Relaxed structures from a DFT study of Be on Mo's site in MoTe2 (P63/mmc)

They can include metastable forms and reference structures, such as a clean host or a free molecule. Learned potentials proposed many of the starting structures, and made any amorphous part.

A periodic cell (BeMo17Te36, charge -2, net moment 2 μB), relaxed in r2SCAN+rVV10:
54
Lattice="10.6266 0 0 5.3133 9.2029 0 0 0 14.1809" pbc="T T T"
Te 5.301 0.99 1.672
Te 8.866 7.181 1.698
Te 12.367 7.18 1.686
Te 1.737 0.984 1.777
Te 3.51 4.073 1.806
Te 7.085 4.072 1.768
Te 10.587 4.113 1.758
Te 5.3 7.144 1.752
Te 8.891 1.037 1.938
Mo 3.623 1.941 3.543
Be 11.731 2.702 3.523
Mo 5.324 5.119 3.545
Mo 8.818 5.224 3.539
Mo 12.349 5.237 3.539
Mo 7.121 8.08 3.544
Mo 10.627 8.197 3.545
Mo 6.938 2.003 3.553
Mo 14.1 8.06 3.555
Te 8.854 1.014 5.206
Te 1.729 0.986 5.299
Te 3.506 4.073 5.278
Te 7.088 4.079 5.32
Te 10.582 4.093 5.303
Te 5.305 7.139 5.342
Te 5.285 0.988 5.422
Te 8.865 7.175 5.386
Te 12.358 7.166 5.407
Te 3.516 2.034 8.826
Te 7.068 2.031 8.828
Te 10.605 2.035 8.836
Te 5.289 5.096 8.834
Te 8.835 5.098 8.829
Te 12.374 5.095 8.825
Te 7.059 8.169 8.829
Te 10.603 8.17 8.847
Te 14.15 8.174 8.826
Mo 1.759 1.01 10.629
Mo 5.294 1.027 10.631
Mo 8.835 1.011 10.628
Mo 3.517 4.076 10.629
Mo 7.071 4.076 10.629
Mo 10.609 4.091 10.632
Mo 8.827 7.143 10.63
Mo 12.39 7.142 10.627
Mo 5.294 7.152 10.629
Te 3.516 2.033 12.434
Te 7.071 2.03 12.432
Te 10.605 2.033 12.425
Te 5.291 5.097 12.424
Te 8.832 5.098 12.431
Te 12.378 5.099 12.433
Te 7.061 8.169 12.428
Te 10.607 8.166 12.413
Te 14.15 8.173 12.428

A periodic cell (BeMo17Te36), relaxed in r2SCAN+rVV10:
54
Lattice="10.6266 0 0 5.3133 9.2029 0 0 0 14.1809" pbc="T T T"
Te 8.878 7.174 1.645
Te 5.262 0.99 1.668
Te 7.088 4.085 1.729
Te 5.314 7.146 1.716
Te 12.342 7.146 1.68
Te 1.75 0.948 1.792
Te 3.538 4.093 1.797
Te 10.555 4.133 1.777
Te 8.924 1.054 2.082
Mo 3.608 1.984 3.543
Mo 6.881 2.07 3.541
Be 11.659 2.657 3.545
Mo 5.376 5.147 3.541
Mo 12.372 5.201 3.541
Mo 8.74 5.285 3.546
Mo 7.163 7.989 3.537
Mo 14.11 7.982 3.541
Mo 10.595 8.177 3.541
Te 8.926 1.053 5
Te 1.751 0.946 5.293
Te 3.539 4.093 5.287
Te 10.554 4.131 5.306
Te 5.265 0.987 5.416
Te 7.087 4.085 5.357
Te 5.315 7.147 5.363
Te 12.343 7.145 5.403
Te 8.874 7.183 5.437
Te 3.518 2.037 8.835
Te 7.07 2.031 8.837
Te 10.604 2.034 8.835
Te 5.291 5.098 8.838
Te 8.833 5.1 8.84
Te 12.378 5.096 8.831
Te 7.059 8.169 8.84
Te 14.151 8.175 8.835
Te 10.608 8.172 8.852
Mo 1.754 1.017 10.632
Mo 5.296 1.026 10.634
Mo 8.841 1.016 10.633
Mo 3.522 4.08 10.632
Mo 7.068 4.078 10.633
Mo 10.612 4.083 10.632
Mo 5.295 7.149 10.632
Mo 8.833 7.147 10.632
Mo 12.39 7.143 10.631
Te 3.517 2.036 12.432
Te 7.072 2.031 12.431
Te 10.605 2.033 12.429
Te 5.291 5.097 12.426
Te 8.834 5.098 12.424
Te 12.379 5.097 12.43
Te 7.062 8.168 12.424
Te 10.611 8.168 12.413
Te 14.15 8.173 12.428

A periodic cell (BeMo17Te36, net moment 2 μB), relaxed in r2SCAN+rVV10 with forces of up to 0.12 eV/Å left:
54
Lattice="10.6266 0 0 5.3133 9.2029 0 0 0 14.1809" pbc="T T T"
Te 5.297 0.983 1.629
Te 12.353 7.171 1.633
Te 7.066 4.098 1.744
Te 5.31 7.127 1.739
Te 8.892 7.189 1.716
Te 1.751 0.968 1.797
Te 3.49 4.061 1.799
Te 10.577 4.127 1.776
Te 8.915 1.049 2.102
Mo 3.65 1.937 3.541
Mo 6.841 2.063 3.544
Be 11.728 2.699 3.539
Mo 5.295 5.098 3.543
Mo 8.793 5.207 3.54
Mo 12.362 5.266 3.544
Mo 14.071 7.954 3.544
Mo 7.122 8.07 3.545
Mo 10.678 8.218 3.542
Te 8.911 1.053 4.987
Te 1.753 0.963 5.295
Te 3.488 4.063 5.287
Te 7.068 4.1 5.341
Te 10.58 4.119 5.299
Te 5.31 7.127 5.348
Te 8.896 7.182 5.37
Te 5.291 0.983 5.457
Te 12.354 7.174 5.452
Te 3.518 2.034 8.836
Te 7.067 2.033 8.838
Te 10.602 2.032 8.838
Te 5.288 5.097 8.837
Te 8.831 5.099 8.837
Te 12.376 5.095 8.832
Te 7.059 8.166 8.836
Te 10.605 8.173 8.849
Te 14.151 8.172 8.836
Mo 1.754 1.014 10.631
Mo 5.297 1.025 10.634
Mo 8.839 1.015 10.631
Mo 3.522 4.08 10.631
Mo 7.067 4.081 10.632
Mo 10.61 4.084 10.631
Mo 5.296 7.148 10.631
Mo 8.834 7.147 10.631
Mo 12.389 7.145 10.629
Te 3.516 2.034 12.43
Te 7.069 2.032 12.427
Te 10.602 2.031 12.423
Te 5.289 5.097 12.426
Te 8.831 5.097 12.427
Te 12.376 5.097 12.427
Te 7.061 8.165 12.425
Te 10.608 8.166 12.414
Te 14.15 8.17 12.424

A periodic cell (BeMo17Te36, charge +2), relaxed in r2SCAN+rVV10 with forces of up to 0.17 eV/Å left:
54
Lattice="10.6266 0 0 5.3133 9.2029 0 0 0 14.1809" pbc="T T T"
Te 5.283 0.973 1.597
Te 8.896 7.194 1.619
Te 12.326 7.15 1.613
Te 7.073 4.094 1.694
Te 5.317 7.135 1.698
Te 3.476 4.054 1.769
Te 10.551 4.106 1.828
Te 1.71 0.978 1.877
Te 8.893 1.039 2.04
Mo 3.682 1.946 3.52
Mo 6.832 2.067 3.497
Mo 5.309 5.098 3.5
Mo 8.731 5.262 3.522
Mo 12.377 5.276 3.537
Mo 7.16 7.994 3.528
Mo 14.066 7.955 3.493
Mo 10.636 8.204 3.532
Be 11.798 2.713 3.726
Te 8.918 1.062 4.926
Te 1.841 0.912 5.335
Te 3.512 4.082 5.281
Te 7.061 4.083 5.323
Te 10.58 4.188 5.321
Te 5.29 7.131 5.318
Te 8.896 7.171 5.408
Te 12.363 7.2 5.435
Te 5.302 0.99 5.45
Te 3.52 2.037 8.848
Te 7.068 2.033 8.847
Te 10.6 2.029 8.839
Te 5.29 5.096 8.841
Te 12.376 5.096 8.843
Te 14.152 8.177 8.843
Te 8.825 5.099 8.853
Te 7.054 8.162 8.851
Te 10.606 8.174 8.863
Mo 1.748 1.017 10.639
Mo 5.298 1.027 10.645
Mo 8.839 1.019 10.646
Mo 3.523 4.085 10.641
Mo 7.061 4.08 10.645
Mo 10.609 4.072 10.638
Mo 5.288 7.14 10.641
Mo 8.831 7.146 10.644
Mo 12.394 7.146 10.638
Te 3.512 2.036 12.435
Te 7.068 2.035 12.444
Te 10.603 2.03 12.441
Te 5.284 5.095 12.441
Te 8.833 5.092 12.433
Te 12.375 5.095 12.432
Te 7.054 8.168 12.43
Te 10.611 8.167 12.414
Te 14.151 8.171 12.435

A periodic cell (BeMo17Te36, charge -1, net moment 1 μB), relaxed in r2SCAN+rVV10:
54
Lattice="10.6266 0 0 5.3133 9.2029 0 0 0 14.1809" pbc="T T T"
Te 5.292 0.987 1.639
Te 12.355 7.172 1.649
Te 7.073 4.097 1.728
Te 5.314 7.131 1.719
Te 8.882 7.18 1.722
Te 1.731 0.973 1.783
Te 3.502 4.07 1.839
Te 10.574 4.102 1.768
Te 8.915 1.048 2.103
Mo 3.627 1.9 3.542
Mo 6.857 2.082 3.542
Be 11.754 2.718 3.541
Mo 5.36 5.136 3.542
Mo 8.793 5.192 3.542
Mo 12.313 5.264 3.541
Mo 14.103 7.958 3.542
Mo 7.107 8.075 3.542
Mo 10.67 8.217 3.542
Te 8.912 1.051 4.982
Te 3.501 4.071 5.244
Te 1.731 0.971 5.301
Te 10.575 4.102 5.316
Te 5.291 0.986 5.445
Te 7.074 4.097 5.354
Te 5.314 7.129 5.364
Te 8.882 7.179 5.361
Te 12.356 7.171 5.435
Te 3.517 2.034 8.833
Te 7.069 2.032 8.837
Te 10.603 2.033 8.835
Te 5.287 5.096 8.835
Te 8.832 5.1 8.836
Te 12.375 5.096 8.83
Te 7.06 8.166 8.835
Te 10.604 8.17 8.85
Te 14.152 8.174 8.835
Mo 1.753 1.012 10.631
Mo 5.294 1.024 10.635
Mo 8.84 1.014 10.632
Mo 3.518 4.078 10.632
Mo 7.066 4.08 10.633
Mo 10.608 4.084 10.633
Mo 5.295 7.147 10.632
Mo 8.831 7.145 10.632
Mo 12.388 7.143 10.63
Te 3.515 2.034 12.434
Te 7.071 2.032 12.43
Te 10.604 2.032 12.429
Te 5.287 5.096 12.429
Te 8.832 5.098 12.43
Te 12.377 5.097 12.432
Te 7.062 8.166 12.427
Te 10.607 8.166 12.416
Te 14.151 8.173 12.428

A periodic cell (BeMo17Te36, charge -1, net moment 3 μB), relaxed in r2SCAN+rVV10 with forces of up to 0.16 eV/Å left:
54
Lattice="10.6266 0 0 5.3133 9.2029 0 0 0 14.1809" pbc="T T T"
Te 5.291 0.989 1.667
Te 8.872 7.178 1.706
Te 12.361 7.171 1.67
Te 1.733 0.991 1.787
Te 3.51 4.072 1.779
Te 7.083 4.076 1.766
Te 10.593 4.103 1.771
Te 5.301 7.151 1.76
Te 8.844 1.014 1.878
Mo 3.629 1.975 3.545
Mo 6.936 1.999 3.541
Mo 5.297 5.1 3.542
Mo 8.823 5.211 3.541
Mo 12.389 5.232 3.542
Mo 7.135 8.098 3.546
Mo 14.069 8.067 3.542
Mo 10.644 8.197 3.542
Be 11.706 2.682 3.554
Te 8.848 1.015 5.202
Te 1.748 0.986 5.316
Te 3.511 4.075 5.306
Te 7.084 4.076 5.318
Te 10.594 4.102 5.314
Te 5.299 7.151 5.327
Te 5.296 0.988 5.418
Te 8.876 7.172 5.38
Te 12.362 7.17 5.412
Te 3.519 2.035 8.832
Te 7.068 2.032 8.832
Te 10.604 2.034 8.836
Te 5.291 5.099 8.837
Te 8.833 5.098 8.832
Te 12.375 5.097 8.83
Te 7.06 8.167 8.83
Te 10.605 8.171 8.849
Te 14.151 8.174 8.831
Mo 1.757 1.011 10.629
Mo 5.296 1.026 10.633
Mo 8.836 1.013 10.631
Mo 3.519 4.079 10.63
Mo 7.07 4.077 10.631
Mo 10.608 4.088 10.631
Mo 8.829 7.144 10.63
Mo 12.39 7.144 10.629
Mo 5.294 7.152 10.631
Te 3.516 2.034 12.431
Te 7.07 2.032 12.432
Te 10.606 2.033 12.425
Te 5.291 5.098 12.425
Te 8.833 5.098 12.43
Te 12.378 5.098 12.428
Te 7.062 8.168 12.428
Te 10.607 8.166 12.413
Te 14.15 8.172 12.428

A periodic cell (BeMo17Te36, charge +1, net moment 1 μB), relaxed in r2SCAN+rVV10 with forces of up to 0.12 eV/Å left:
54
Lattice="10.6266 0 0 5.3133 9.2029 0 0 0 14.1809" pbc="T T T"
Te 5.27 0.982 1.635
Te 12.336 7.147 1.648
Te 8.892 7.183 1.634
Te 7.074 4.097 1.696
Te 5.316 7.139 1.693
Te 1.735 0.958 1.829
Te 3.527 4.085 1.813
Te 10.553 4.111 1.815
Te 8.899 1.044 2.084
Mo 3.636 1.947 3.541
Mo 6.842 2.097 3.523
Mo 5.389 5.153 3.529
Mo 12.354 5.241 3.543
Mo 8.719 5.27 3.534
Mo 14.105 7.944 3.522
Mo 7.149 7.98 3.53
Mo 10.619 8.187 3.537
Be 11.762 2.708 3.633
Te 8.908 1.052 4.95
Te 1.77 0.937 5.291
Te 3.542 4.093 5.265
Te 10.555 4.138 5.296
Te 5.287 0.984 5.433
Te 7.074 4.09 5.361
Te 5.309 7.14 5.363
Te 8.888 7.182 5.425
Te 12.352 7.166 5.423
Te 3.516 2.036 8.839
Te 7.069 2.031 8.841
Te 10.601 2.03 8.837
Te 5.289 5.097 8.842
Te 8.83 5.098 8.846
Te 12.377 5.095 8.836
Te 7.058 8.167 8.845
Te 14.15 8.174 8.838
Te 10.607 8.172 8.856
Mo 1.75 1.017 10.635
Mo 5.295 1.026 10.637
Mo 8.839 1.016 10.636
Mo 3.52 4.08 10.635
Mo 7.065 4.078 10.638
Mo 10.611 4.077 10.633
Mo 5.293 7.148 10.635
Mo 8.832 7.147 10.636
Mo 12.389 7.143 10.634
Te 3.514 2.036 12.432
Te 7.07 2.03 12.434
Te 10.601 2.03 12.432
Te 5.287 5.097 12.429
Te 8.834 5.095 12.425
Te 12.377 5.094 12.431
Te 7.059 8.168 12.425
Te 10.609 8.168 12.413
Te 14.149 8.174 12.429

A periodic cell (BeMo17Te36, charge +1, net moment 3 μB), relaxed in r2SCAN+rVV10 with forces of up to 0.10 eV/Å left:
54
Lattice="10.6266 0 0 5.3133 9.2029 0 0 0 14.1809" pbc="T T T"
Te 5.286 0.981 1.621
Te 12.347 7.165 1.628
Te 7.067 4.097 1.74
Te 5.308 7.131 1.737
Te 8.893 7.187 1.698
Te 1.748 0.982 1.81
Te 3.515 4.076 1.776
Te 10.588 4.11 1.798
Te 8.889 1.038 2.109
Mo 3.658 1.966 3.542
Mo 6.817 2.06 3.539
Be 11.74 2.704 3.543
Mo 5.302 5.103 3.542
Mo 8.797 5.218 3.541
Mo 12.39 5.255 3.541
Mo 14.056 7.938 3.542
Mo 7.131 8.071 3.542
Mo 10.666 8.21 3.542
Te 8.889 1.041 4.971
Te 1.749 0.982 5.274
Te 3.515 4.076 5.307
Te 7.069 4.094 5.339
Te 10.589 4.109 5.285
Te 5.308 7.129 5.349
Te 8.895 7.184 5.386
Te 5.288 0.98 5.46
Te 12.347 7.164 5.456
Te 3.515 2.035 8.839
Te 7.07 2.031 8.837
Te 10.6 2.03 8.836
Te 5.29 5.097 8.838
Te 8.831 5.098 8.841
Te 12.376 5.096 8.838
Te 7.059 8.168 8.839
Te 14.151 8.174 8.834
Te 10.607 8.172 8.855
Mo 1.748 1.016 10.633
Mo 5.297 1.026 10.634
Mo 8.838 1.014 10.633
Mo 3.522 4.08 10.632
Mo 7.067 4.078 10.634
Mo 10.608 4.077 10.632
Mo 5.293 7.149 10.631
Mo 8.832 7.147 10.633
Mo 12.391 7.146 10.631
Te 3.515 2.035 12.427
Te 7.071 2.031 12.431
Te 10.6 2.03 12.429
Te 5.29 5.098 12.426
Te 8.833 5.097 12.426
Te 12.377 5.096 12.426
Te 7.06 8.167 12.425
Te 10.609 8.168 12.41
Te 14.151 8.173 12.427

A periodic cell (BeMo17Te36, charge -4), relaxed in r2SCAN+rVV10 with forces of up to 0.11 eV/Å left:
54
Lattice="10.6266 0 0 5.3133 9.2029 0 0 0 14.1809" pbc="T T T"
Te 5.358 0.98 1.668
Te 5.363 7.11 1.746
Te 8.905 7.185 1.747
Te 12.438 7.194 1.683
Te 1.774 0.989 1.825
Te 8.932 0.993 1.811
Te 3.521 4.023 1.841
Te 7.13 4.082 1.779
Te 10.688 4.099 1.795
Mo 6.999 1.975 3.54
Be 9.519 2.73 3.53
Mo 5.347 5.095 3.549
Mo 8.911 5.205 3.545
Mo 12.403 5.277 3.547
Mo 14.184 8.042 3.548
Mo 10.703 8.206 3.55
Mo 3.677 1.879 3.557
Mo 7.124 8.093 3.555
Te 8.96 1.003 5.249
Te 1.81 0.973 5.313
Te 3.52 4.03 5.261
Te 7.135 4.079 5.304
Te 10.682 4.105 5.309
Te 5.378 0.979 5.429
Te 5.361 7.106 5.362
Te 8.911 7.179 5.352
Te 12.442 7.193 5.413
Te 3.556 2.027 8.827
Te 7.11 2.03 8.831
Te 8.871 5.099 8.832
Te 12.415 5.096 8.822
Te 7.102 8.165 8.817
Te 14.192 8.176 8.832
Te 10.652 2.036 8.861
Te 5.331 5.098 8.856
Te 10.643 8.17 8.866
Mo 1.82 0.989 10.638
Mo 5.339 1.04 10.646
Mo 8.86 1.009 10.643
Mo 3.544 4.071 10.642
Mo 7.122 4.067 10.643
Mo 10.652 4.115 10.645
Mo 8.852 7.139 10.643
Mo 12.441 7.13 10.638
Mo 5.345 7.167 10.644
Te 10.654 2.033 12.422
Te 5.332 5.094 12.429
Te 10.649 8.164 12.42
Te 14.188 8.175 12.447
Te 3.553 2.025 12.461
Te 7.113 2.028 12.463
Te 8.871 5.099 12.457
Te 12.418 5.1 12.456
Te 7.107 8.173 12.467

A periodic cell (BeMo17Te36, charge -3, net moment 1 μB), relaxed in r2SCAN+rVV10 with forces of up to 0.11 eV/Å left:
54
Lattice="10.6266 0 0 5.3133 9.2029 0 0 0 14.1809" pbc="T T T"
Te 5.37 0.979 1.675
Te 5.358 7.105 1.741
Te 8.905 7.186 1.746
Te 12.443 7.192 1.684
Te 1.789 0.98 1.807
Te 8.939 1.002 1.804
Te 3.511 4.013 1.846
Te 7.125 4.082 1.78
Te 10.67 4.116 1.781
Mo 7.018 1.981 3.54
Be 9.529 2.736 3.534
Mo 8.895 5.208 3.548
Mo 14.199 8.049 3.548
Mo 10.707 8.201 3.549
Mo 3.667 1.855 3.56
Mo 5.339 5.089 3.55
Mo 12.406 5.276 3.554
Mo 7.114 8.099 3.55
Te 1.809 0.971 5.314
Te 8.967 1.011 5.266
Te 3.514 4.017 5.266
Te 7.13 4.075 5.306
Te 10.669 4.119 5.32
Te 5.395 0.976 5.425
Te 5.356 7.106 5.357
Te 8.908 7.184 5.353
Te 12.449 7.197 5.412
Te 3.559 2.028 8.829
Te 7.109 2.03 8.833
Te 8.874 5.098 8.833
Te 12.414 5.096 8.829
Te 7.103 8.169 8.824
Te 14.191 8.174 8.835
Te 10.649 2.035 8.858
Te 5.329 5.096 8.86
Te 10.646 8.171 8.865
Mo 1.816 0.996 10.638
Mo 5.338 1.038 10.645
Mo 8.863 1.007 10.643
Mo 3.546 4.069 10.642
Mo 7.122 4.069 10.643
Mo 10.651 4.107 10.643
Mo 8.858 7.141 10.641
Mo 12.441 7.135 10.641
Mo 5.341 7.166 10.644
Te 10.651 2.032 12.424
Te 5.33 5.093 12.426
Te 10.647 8.165 12.419
Te 14.19 8.174 12.448
Te 3.554 2.024 12.459
Te 7.111 2.03 12.457
Te 8.874 5.099 12.453
Te 12.417 5.097 12.452
Te 7.107 8.172 12.461

A periodic cell (BeMo17Te36, charge +1, net moment 1 μB), relaxed in r2SCAN+rVV10:
54
Lattice="10.6266 0 0 5.3133 9.2029 0 0 0 14.1809" pbc="T T T"
Te 5.329 0.989 1.596
Te 12.391 7.236 1.62
Te 8.895 7.227 1.667
Te 1.823 1.028 1.811
Te 3.484 4.075 1.775
Te 7.062 4.104 1.754
Te 5.313 7.137 1.772
Te 8.826 1.082 1.858
Te 10.596 4.093 2.043
Mo 3.755 1.975 3.545
Mo 6.845 2.021 3.545
Mo 5.282 5.061 3.544
Mo 8.723 5.31 3.541
Mo 12.464 5.352 3.542
Mo 7.164 8.113 3.546
Mo 14.075 8.089 3.545
Mo 10.672 8.207 3.544
Be 10.662 0.69 3.554
Te 10.595 4.084 5.026
Te 8.823 1.081 5.235
Te 1.827 1.023 5.285
Te 3.483 4.075 5.311
Te 7.065 4.103 5.332
Te 5.312 7.135 5.317
Te 8.899 7.22 5.42
Te 5.33 0.988 5.494
Te 12.39 7.233 5.468
Te 3.539 2.061 8.85
Te 10.628 2.061 8.839
Te 5.312 5.123 8.843
Te 8.859 5.122 8.845
Te 12.394 5.122 8.844
Te 7.081 8.191 8.844
Te 14.178 8.197 8.843
Te 7.091 2.062 8.851
Te 10.628 8.195 8.864
Mo 1.771 1.038 10.639
Mo 8.869 1.041 10.639
Mo 5.32 1.05 10.642
Mo 3.544 4.11 10.641
Mo 7.088 4.112 10.641
Mo 10.631 4.106 10.639
Mo 5.319 7.17 10.639
Mo 8.855 7.17 10.64
Mo 12.413 7.169 10.638
Te 3.537 2.059 12.431
Te 7.093 2.062 12.431
Te 10.63 2.061 12.437
Te 5.312 5.125 12.436
Te 8.86 5.122 12.438
Te 12.393 5.121 12.437
Te 7.082 8.191 12.435
Te 10.631 8.191 12.415
Te 14.178 8.195 12.433

A periodic cell (BeMo17Te36), relaxed in r2SCAN+rVV10:
54
Lattice="10.6266 0 0 5.3133 9.2029 0 0 0 14.1809" pbc="T T T"
Te 12.423 7.178 1.633
Te 5.418 0.965 1.69
Te 8.938 7.152 1.709
Te 3.464 3.981 1.821
Te 7.078 4.082 1.777
Te 10.63 4.155 1.82
Te 5.327 7.062 1.751
Te 1.801 0.862 1.856
Te 9.044 0.969 1.876
Mo 3.664 1.861 3.556
Mo 7.081 2.018 3.558
Be 9.605 2.788 3.597
Mo 5.266 5.058 3.559
Mo 8.813 5.201 3.567
Mo 12.429 5.322 3.566
Mo 7.134 7.978 3.553
Mo 14.122 7.98 3.555
Mo 10.729 8.17 3.56
Te 1.792 0.873 5.233
Te 9.047 0.974 5.238
Te 3.466 3.976 5.298
Te 7.073 4.079 5.345
Te 10.627 4.186 5.345
Te 5.421 0.967 5.422
Te 5.329 7.066 5.362
Te 8.931 7.166 5.411
Te 12.429 7.187 5.488
Te 3.544 2.021 8.85
Te 7.095 2.03 8.854
Te 10.636 2.032 8.852
Te 5.312 5.087 8.854
Te 8.856 5.093 8.852
Te 12.401 5.089 8.855
Te 7.087 8.16 8.854
Te 10.634 8.165 8.867
Te 14.184 8.165 8.856
Mo 1.78 1.004 10.649
Mo 5.324 1.016 10.65
Mo 8.872 1.012 10.648
Mo 7.091 4.076 10.65
Mo 10.63 4.079 10.65
Mo 8.86 7.137 10.649
Mo 12.416 7.138 10.648
Mo 3.547 4.065 10.65
Mo 5.324 7.135 10.65
Te 3.544 2.017 12.45
Te 7.098 2.028 12.445
Te 10.636 2.028 12.445
Te 5.312 5.084 12.447
Te 8.857 5.092 12.449
Te 12.4 5.089 12.444
Te 7.089 8.158 12.445
Te 10.635 8.16 12.43
Te 14.182 8.164 12.44

A periodic cell (BeMo17Te36), relaxed in r2SCAN+rVV10 with forces of up to 0.11 eV/Å left:
54
Lattice="10.6266 0 0 5.3133 9.2029 0 0 0 14.1809" pbc="T T T"
Te 6.995 4.126 1.703
Te 8.89 7.131 1.668
Te 12.393 7.196 1.692
Te 1.829 0.894 1.752
Te 5.337 1.011 1.754
Te 8.999 1.19 1.839
Te 3.454 4.071 1.75
Te 10.498 4.104 1.827
Te 5.299 7.15 1.758
Mo 3.569 2.026 3.533
Mo 7.062 2.152 3.531
Mo 5.237 5.103 3.534
Mo 8.726 5.154 3.533
Mo 12.301 5.172 3.529
Mo 7.186 8.036 3.541
Mo 10.633 8.133 3.533
Mo 14.128 8.169 3.535
Be 10.775 0.604 3.563
Te 8.985 1.177 5.24
Te 10.5 4.092 5.22
Te 1.843 0.888 5.332
Te 5.34 1.01 5.314
Te 3.449 4.069 5.313
Te 5.298 7.146 5.317
Te 6.994 4.123 5.363
Te 8.895 7.126 5.399
Te 12.392 7.19 5.373
Te 3.541 2.057 8.829
Te 7.089 2.058 8.83
Te 10.633 2.058 8.833
Te 5.305 5.124 8.834
Te 8.856 5.122 8.832
Te 12.39 5.127 8.829
Te 7.084 8.187 8.831
Te 10.628 8.198 8.839
Te 14.172 8.199 8.83
Mo 1.78 1.033 10.625
Mo 5.319 1.047 10.626
Mo 8.864 1.043 10.627
Mo 3.536 4.105 10.627
Mo 7.085 4.105 10.624
Mo 10.629 4.106 10.627
Mo 5.314 7.175 10.626
Mo 8.858 7.171 10.626
Mo 12.406 7.175 10.626
Te 3.541 2.055 12.422
Te 7.089 2.059 12.423
Te 10.635 2.057 12.419
Te 5.306 5.124 12.416
Te 8.854 5.121 12.418
Te 12.391 5.125 12.424
Te 7.084 8.189 12.419
Te 10.629 8.197 12.414
Te 14.172 8.198 12.423

A periodic cell (BeMo17Te36, charge -1, net moment 1 μB), relaxed in r2SCAN+rVV10:
54
Lattice="10.6266 0 0 5.3133 9.2029 0 0 0 14.1809" pbc="T T T"
Te 5.379 0.991 1.681
Te 5.328 7.075 1.738
Te 8.895 7.214 1.711
Te 12.422 7.208 1.702
Te 3.497 4.021 1.817
Te 7.104 4.087 1.786
Te 10.612 4.193 1.756
Te 1.743 0.942 1.902
Te 9.034 1.017 1.862
Be 9.524 2.86 3.526
Mo 8.854 5.257 3.547
Mo 3.651 1.898 3.561
Mo 7.055 1.993 3.551
Mo 5.306 5.079 3.555
Mo 12.394 5.259 3.552
Mo 7.096 8.032 3.557
Mo 14.205 8.06 3.56
Mo 10.668 8.217 3.556
Te 1.76 0.935 5.232
Te 9.049 1.016 5.236
Te 3.498 4.025 5.294
Te 7.112 4.085 5.315
Te 10.614 4.164 5.321
Te 5.391 0.991 5.43
Te 5.328 7.072 5.379
Te 8.899 7.205 5.4
Te 12.419 7.199 5.408
Te 3.555 2.027 8.845
Te 7.109 2.034 8.848
Te 10.646 2.039 8.849
Te 5.326 5.091 8.849
Te 8.869 5.1 8.847
Te 12.412 5.096 8.846
Te 7.096 8.167 8.848
Te 14.191 8.17 8.849
Te 10.644 8.169 8.86
Mo 1.792 1.011 10.644
Mo 5.336 1.02 10.646
Mo 8.883 1.016 10.645
Mo 3.557 4.072 10.645
Mo 7.104 4.079 10.646
Mo 10.643 4.089 10.647
Mo 5.333 7.141 10.646
Mo 8.869 7.146 10.644
Mo 12.425 7.143 10.644
Te 3.555 2.025 12.446
Te 7.111 2.032 12.444
Te 10.647 2.036 12.441
Te 5.325 5.09 12.443
Te 8.867 5.102 12.445
Te 12.414 5.097 12.443
Te 7.096 8.168 12.442
Te 10.645 8.165 12.429
Te 14.191 8.168 12.439

A periodic cell (BeMo17Te36, charge -2, net moment 2 μB), relaxed in r2SCAN+rVV10:
54
Lattice="10.6266 0 0 5.3133 9.2029 0 0 0 14.1809" pbc="T T T"
Te 5.375 1.019 1.642
Te 10.639 4.173 1.731
Te 5.34 7.126 1.704
Te 8.892 7.231 1.693
Te 12.43 7.224 1.675
Te 1.763 1.009 1.825
Te 8.97 1.036 1.774
Te 3.516 4.057 1.783
Te 7.119 4.114 1.756
Mo 3.658 1.928 3.521
Mo 7.037 2.012 3.511
Be 9.532 2.825 3.506
Mo 5.325 5.12 3.518
Mo 8.881 5.266 3.516
Mo 12.404 5.275 3.518
Mo 7.104 8.109 3.518
Mo 14.206 8.102 3.515
Mo 10.668 8.248 3.518
Te 1.775 1.001 5.229
Te 8.997 1.049 5.23
Te 3.516 4.06 5.256
Te 7.123 4.111 5.275
Te 10.639 4.174 5.303
Te 5.337 7.127 5.331
Te 8.893 7.228 5.343
Te 5.387 1.018 5.391
Te 12.432 7.225 5.358
Te 3.553 2.033 8.802
Te 7.105 2.038 8.803
Te 10.642 2.042 8.81
Te 5.323 5.098 8.808
Te 8.867 5.105 8.8
Te 12.408 5.101 8.799
Te 7.093 8.173 8.805
Te 10.642 8.173 8.818
Te 14.188 8.177 8.804
Mo 1.791 1.015 10.605
Mo 5.333 1.027 10.606
Mo 8.872 1.019 10.606
Mo 3.551 4.078 10.604
Mo 7.104 4.083 10.605
Mo 10.64 4.098 10.607
Mo 8.864 7.149 10.604
Mo 12.424 7.146 10.604
Mo 5.33 7.151 10.606
Te 3.552 2.033 12.409
Te 7.104 2.038 12.409
Te 10.641 2.041 12.402
Te 5.323 5.098 12.403
Te 8.865 5.107 12.41
Te 12.41 5.103 12.408
Te 7.095 8.175 12.406
Te 10.642 8.169 12.393
Te 14.185 8.175 12.405
